1. Pd3PtNi8 (C2/m): GGA-PBEsol mean distance from the Pd site to its 12 nearest neighbours 2.568 Å
2. ZnGeN2 (R3m), +1% uniaxial strain along [0001]: PET-OMAD-S+D3(BJ) (machine-learned potential) volume 11.3 Å³/atom; vs expt.: unstrained ZnGeN2 (Pna21): volume = 11.40 Å³/atom (diffraction)
3. Sn (I4/mmm): GGA-PBEsol (remark: without LO-TO splitting) highest zone-center phonon frequency 197 cm-1; vs expt.: Sn (β-Sn, I41/amd): highest zone-centre phonon = 132.5 cm⁻¹ (Γ5 mode, neutron scattering)
4. Ta2Nb3MoC6 (P3m1), -2% biaxial strain in the (11-20) plane: PW91 calculated band gap 0.00 eV
5. SnSi3CGe3 (R3m): GFN1-xTB (tight binding) (remark: without LO-TO splitting) highest zone-center phonon frequency 497 cm-1
6. RbGaCuAs2 (P-4m2), at 4 GPa: WC (remark: doubtful) density of states within about 0.2 eV of the Fermi level 0.196 states/eV per atom
7. Ni4SiPd3 (Pm), spins alternating (010) planes: GGA-PBEsol density 9.978 g/cm³, mean distance to the nearest neighbour 2.407 Å
8. Pt2Pd2GeSi3 (Pm): PET-MAD-S 1.6 (machine-learned potential) formation energy -0.58 eV/atom
9. Sn3GeSi2N8 (Pm), +0.8% biaxial strain in the (010) plane: GGA-PBE lattice constant a 8.432 Å, lattice constant b 3.193 Å, lattice constant c 8.498 Å, density 4.980 g/cm³, mean distance to the nearest neighbour 1.852 Å, shortest distance from Si to its first shell of neighbours 1.736 Å
10. KHg (P-1), +3% biaxial strain in the (001) plane, other dimensions held: GGA-PBEsol density of states within about 0.2 eV of the Fermi level 0.469 states/eV per atom, energy relative to the unstrained cell 4.818 meV/atom, mean in-plane stress, positive in tension 0.665 GPa
11. MgZn5Se3Te3 (P3m1), +3.38% shear strain between [11-20] and [0001]: vdW-DF-cx energy relative to the unstrained cell 1.319 meV/atom, shear stress 0.477 GPa
12. HfMo3N4 (P-3m1), -1.5% biaxial strain in the (0001) plane: r²SCAN density of states within about 0.2 eV of the Fermi level 0.344 states/eV per atom, energy relative to the unstrained cell 8.841 meV/atom, mean in-plane stress, positive in tension -9.358 GPa
13. Hf3WSi8 (Amm2), on the lattice of Ti3WSi8: GGA-PBEsol density of states within about 0.4 eV of the Fermi level 0.355 states/eV per atom
14. CsPbI2Br (Pmmm), started as P21/m: MACE-MPA-0 (machine-learned potential) volume 47.4 Å³/atom; vs expt.: CsPbI2Br (P21/m): volume = 48.16 Å³/atom (295 K, diffraction)
15. MoReS4 (Cm), +2.4% uniaxial strain along [010], other dimensions held: GGA-PBEsol density of states within about 0.2 eV of the Fermi level 0.509 states/eV per atom
16. BaSrPb2O6 (Fm-3m): DFT-LDA bulk modulus 131 GPa
17. In2Ga3AlAs6 (Cm), +2% uniaxial strain along [100], other dimensions held: PET-OMat-S (machine-learned potential) energy relative to the unstrained cell 3.482 meV/atom, uniaxial stress, positive in tension 2.141 GPa
18. BaPbTi2O6 (Pmm2), -3% biaxial strain in the (100) plane: GGA-PBE energy relative to the unstrained cell 10.07 meV/atom, mean in-plane stress, positive in tension -4.136 GPa
19. NdOCl (Cmme), +2% uniaxial strain along [100]: GGA-PBE volume 18.7 Å³/atom; vs expt.: unstrained NdOCl (P4/nmm): volume = 18.25 Å³/atom (diffraction)
20. Pt2Ge3 (Pnma), +1.6% uniaxial strain along [001]: GGA-PBEsol calculated band gap 0.00 eV
21. Ti4HfCN4 (R3m): vdW-DF (remark: doubtful: it includes the strain energy of another functional's geometry) formation energy -1.73 eV/atom
22. Al3NAsSb (P3m1): GGA-PBEsol (remark: doubtful: the cell is unstable against strain in DFT) elastic constant C44 22.19 GPa, Poisson's ratio (Hill average) 0.353, Vickers hardness (empirical estimate) 3.304 GPa, longitudinal speed of sound in a polycrystal 4.867 km/s, transverse speed of sound in a polycrystal 2.318 km/s, elastic Debye temperature 286.8 K
23. Na2Li2TeSe3 (P3m1): HSE06@PBE calculated band gap 0.77 eV
24. ZrGeSi2O8 (C2/m), at 4 GPa: PET-OMat-S (machine-learned potential) volume 9.5 Å³/atom
25. Pb2SSe (R-3m), +0.5% biaxial strain in the (0001) plane: PW91 energy relative to the unstrained cell 0.297 meV/atom, mean in-plane stress, positive in tension 0.366 GPa
26. HfNb3O8 (Immm): GGA-PBE density of states within about 0.4 eV of the Fermi level 0.476 states/eV per atom
27. AuCuNiSn (Pmn21), +0.5% uniaxial strain along [001]: GGA-PBE lattice constant a 4.431 Å, lattice constant b 4.736 Å, lattice constant c 5.935 Å, density 11.68 g/cm³, mean distance to the nearest neighbour 2.697 Å, shortest distance from Au to its first shell of neighbours 2.711 Å
28. HfSn2Se6 (P-3m1): r2SCAN+rVV10 (remark: doubtful: it includes the strain energy of another functional's geometry) formation energy -0.81 eV/atom
29. ScZrIr4 (F-43m): r²SCAN density of states within about 0.2 eV of the Fermi level 0.646 states/eV per atom
30. CrN (I4/mmm), -2.4% uniaxial strain along [110]: GGA-PBE volume 8.7 Å³/atom; vs expt.: unstrained CrN (Fm-3m): volume = 8.92 Å³/atom (diffraction)
31. C15 LaNi2 (Fd-3m): r²SCAN density of states within about 0.2 eV of the Fermi level 0.549 states/eV per atom
32. Li2F3 (R-3c): SevenNet-l3i5 (machine-learned potential) formation energy -2.30 eV/atom